{"compound": "(11-20)-oriented trigonal Al1 As3 B1 Ga1 surface", "space_group": "P3m1, no. 156", "system": "film 7.7 angstroms in thickness", "method": "revPBE", "calculated band-gap energy [eV]": 0.83}
{"compound": "(10-10)-oriented hexagonal close-packed aluminum surface", "system": "film 9.9 angstroms in thickness", "method": "revPBE", "E_surf [J m-2]": 0.77, "experiment": "Al (Fm-3m): mean surface energy = 1.1 J/m² (300 K, approximate)"}
{"compound": "(11-20)-oriented trigonal I1 Pd1 Pt1 Sb1 surface", "space_group": "P3m1, no. 156", "system": "film 8.5 angstroms in thickness", "method": "GGA-PBE", "average nearest-neighbor distance [Å]": 2.699, "film thickness measured between the outermost atomic centers [Å]": 6.930, "minimum atomic pair distance r_min [Å]": 2.604}
{"compound": "YCuZn2", "space_group": "Fm-3m", "method": "PW91", "remark": "doubtful: the cell and its end members may not have kept one structure", "ΔE_mix vs. Pm-3m YZn and Pm-3m CuZn [meV per atom]": 12.70}
{"compound": "rhombohedral Mg1 O6 Sn2 Zn1", "space_group": "R3, no. 146", "system": "neutral Sn(Zn), periodic cell with 40 atoms", "method": "GGA-PBE", "remark": "doubtful: the result may have an error that comes from the set-up or the analysis", "mean radial shift ⟨Δr⟩ of the defect's first neighbours (negative if inward) [Å]": 0.196}
{"compound": "4H-silicon carbide", "method": "GGA-PBEsol", "average volume per atom [Å³ per atom]": 10.3, "experiment": "SiC (24-layer polytype, R3m): volume = 10.37 Å³/atom (diffraction)"}
{"compound": "rhombohedral C1 Hf5 N4", "space_group": "R-3m, no. 166", "method": "GGA-PBE", "unit-cell parameter a [Å]": 3.230, "unit-cell edge length c [Å]": 39.53}
{"compound": "(111)-oriented cubic yttrium hexaboride surface", "space_group": "Pm-3m, no. 221", "system": "film 11.7 angstroms in thickness", "method": "GGA-PBEsol", "remark": "doubtful: it includes the strain energy of another functional's geometry", "E_surf [J m-2]": 1.60}
{"compound": "(100)-oriented tetragonal HZO surface", "space_group": "I-4m2, no. 119", "system": "film 8.0 angstroms in thickness", "method": "GGA-PBEsol", "E_surf [J m-2]": 1.02}
{"compound": "(001)-oriented tetragonal lead iodide surface", "space_group": "P4_2/mnm, no. 136", "system": "film 11.8 angstroms in thickness", "method": "GGA-PBEsol", "average nearest-neighbor distance [Å]": 3.085, "film thickness measured between the outermost atomic centers [Å]": 9.460, "minimum atomic pair distance r_min [Å]": 3.012}
{"compound": "Sr2HfZrS2O4", "space_group": "I4/m", "method": "LDA", "electron band mass [m₀]": 0.57}
{"compound": "MgLu2Ga", "space_group": "Fm-3m", "system": "(110) surface, 5.0 Å film", "method": "GGA-PBEsol", "density of states within about 0.2 eV of the Fermi energy [states/eV per atom]": 0.948}